[DFT (PBE)] Ta3NbC4 (space group Pm-3m), Hf substituting for Nb, 1 in 4: lattice parameter along the a axis = 4.486 angstrom, doped-site bond distance d_avg, averaged over the 6 nearest neighbours = 2.257 angstrom, volume change per atom = 0.633 %
[DFT (PBEsol)] Zr2Ag, (001) surface slab, around 12 Å in thickness: lattice parameter along the a axis = 3.217 angstrom, average nearest-neighbor distance = 2.961 angstrom, thickness t measured between outermost atomic centres = 9.679 angstrom
[DFT (PBEsol)] orthorhombic BeHgZn2Te4 (space group Pmm2, orthorhombic): lattice parameter along the a axis = 4.262 angstrom, b lattice parameter = 4.269 angstrom, c = 12.28 angstrom
[DFT (PBE)] WOs2Al (space group Fm-3m), Ge substituting for Al, 1 in 8: lattice parameter along the a axis = 6.170 angstrom, doped-site bond distance d_avg, averaged over the 8 nearest neighbours = 2.633 angstrom, volume change per atom = 0.387 %
[DFT (PBE)] rhombohedral TiNiSi4 (space group R-3m, rhombohedral): lattice parameter along the a axis = 3.676 angstrom, c = 22.93 angstrom, D_calc = 4.063 g/cm^3, average nearest-neighbor distance = 2.380 angstrom, min. internuclear distance = 2.307 angstrom
[DFT (PBE)] grattarolaite (Fe3PO7) (remark: not the ground state): lattice parameter along the a axis = 8.158 angstrom, c = 6.980 angstrom [measured: a = 8.004, c = 6.86 Å (powder, 295 K, synchrotron X-ray diffraction)]
[DFT (PBEsol)] Ag2CO3 (space group P21/m): lattice parameter along the a axis = 3.140 angstrom, b lattice parameter = 9.584 angstrom, c = 4.948 angstrom [measured: a = 4.852, b = 9.553, c = 3.255 Å (diffraction structure refinement, on the paper's own axes)]
[PBE+D3(BJ)] monoclinic SnPtS2Se2 (space group Pm, monoclinic), substitutional gallium impurity at the tin site, 1/4 substitution: lattice parameter along the a axis = 5.174 angstrom, b lattice parameter = 3.718 angstrom, c = 6.392 angstrom, doped-site bond distance d_avg, averaged over the 6 nearest neighbours = 2.545 angstrom, volume change per atom = -3.970 %
[r2SCAN meta-GGA] monoclinic InAl7N4P4 (space group Cm, monoclinic), substitutional germanium impurity at the aluminum site (site 7 of 7), dopant: Ge, 14.3%: lattice parameter along the a axis = 24.03 angstrom, b lattice parameter = 3.501 angstrom, c = 6.142 angstrom, doped-site bond distance d_avg, averaged over the 2 nearest neighbours = 2.184 angstrom, volume change per atom = 1.903 %
[DFT (PBEsol)] tetragonal Ba2TiSnO6 (space group P4/mmm, tetragonal): lattice parameter along the a axis = 4.068 angstrom, c = 8.097 angstrom, D_calc = 6.659 g/cm^3, average nearest-neighbor distance = 2.166 angstrom, average distance between Ti and its 6 nearest neighbours = 2.005 angstrom
[DFT-LDA] monoclinic Ga5P4As (space group Cm, monoclinic), substitutional germanium impurity at the gallium site (site 2 of 5), 1/15 substitution: lattice parameter along the a axis = 6.687 angstrom, b lattice parameter = 3.861 angstrom, c = 15.80 angstrom, doped-site bond distance d_avg, averaged over the 4 nearest neighbours = 2.386 angstrom, volume change per atom = 0.435 %
[DFT (PBEsol)] CuAl5 (space group Cmmm): lattice parameter along the a axis = 3.949 angstrom, b lattice parameter = 11.77 angstrom, c = 3.944 angstrom
[PBE+D3(BJ)] α-MgCl2, +2% biaxial strain in the (0001) plane: lattice parameter along the a axis = 3.689 angstrom, c = 17.34 angstrom [measured: unstrained MgCl2 (R-3m): a = 3.632, c = 17.795 Å]
[DFT (PBEsol)] TiSiO4 (space group Cmmm), Ag substituting for Si, 1 in 4: lattice parameter along the a axis = 6.314 angstrom, b lattice parameter = 6.329 angstrom, c = 2.871 angstrom, doped-site bond distance d_avg, averaged over the 6 nearest neighbours = 2.043 angstrom, volume change per atom = 4.861 %
[DFT (PBEsol)] monoclinic Al5InP3As3 (space group Cm, monoclinic), substitutional silicon impurity at the arsenic site (site 2 of 2), dopant: Si, 11.1%: lattice parameter along the a axis = 6.915 angstrom, b lattice parameter = 11.84 angstrom, c = 6.965 angstrom, doped-site bond distance d_avg, averaged over the 4 nearest neighbours = 2.446 angstrom, volume change per atom = -0.032 %
[DFT (PBE)] Sn3H, sheet: lattice parameter along the a axis = 4.688 angstrom, thickness t measured between outermost atomic centres = 11.99 angstrom
[DFT (PBE)] rhombohedral InAlAsSb (space group R3m, rhombohedral): lattice parameter along the a axis = 4.395 angstrom, c = 21.41 angstrom
[DFT (PBEsol)] trigonal Pt6TiSi2 (space group P3, trigonal), substitutional antimony impurity at the silicon site (site 1 of 2), 1/6 substitution: lattice parameter along the a axis = 6.798 angstrom, c = 3.395 angstrom, doped-site bond distance d_avg, averaged over the 9 nearest neighbours = 2.751 angstrom, volume change per atom = 2.539 %
[DFT (PBEsol)] orthorhombic Na2LiTe3 (space group Cmcm, orthorhombic): lattice parameter along the a axis = 14.08 angstrom, b lattice parameter = 8.159 angstrom, c = 6.104 angstrom, D_calc = 4.127 g/cm^3, average nearest-neighbor distance = 3.046 angstrom, min. internuclear distance = 2.977 angstrom
[PBE+D3(BJ)] monoclinic WMo2S3Se3 (space group Cm, monoclinic): lattice parameter along the a axis = 12.57 angstrom, b lattice parameter = 3.218 angstrom, c = 9.713 angstrom, conventional unit-cell parameter β = 121.6 °
[DFT (PBEsol)] Ga3Te2Se, free-standing 2D crystal: lattice parameter along the a axis = 3.970 angstrom, b lattice parameter = 22.98 angstrom, thickness t measured between outermost atomic centres = 5.506 angstrom
[r2SCAN meta-GGA] orthorhombic TiWN2 (space group Pmm2, orthorhombic): lattice parameter along the a axis = 2.790 angstrom, b lattice parameter = 2.863 angstrom, c = 4.949 angstrom
[DFT (PBEsol)] rhombohedral RbGdSe2 (space group R-3m, rhombohedral): lattice parameter along the a axis = 4.218 angstrom, c = 23.56 angstrom, D_calc = 5.498 g/cm^3, average nearest-neighbor distance = 3.017 angstrom, min. internuclear distance = 2.889 angstrom [measured: a = 4.247, c = 23.689 Å (153 K, diffraction)]
[DFT (PBEsol)] bct Sn (space group I4/mmm, tetragonal): lattice parameter along the a axis = 3.993 angstrom, c = 3.309 angstrom, D_calc = 7.473 g/cm^3, average nearest-neighbor distance = 3.272 angstrom, min. internuclear distance = 3.272 angstrom [measured: a = 3.182, c = 5.831 Å (diffraction); Sn (β (white), I41/amd): density 7.31 g/cm³ (293 K)]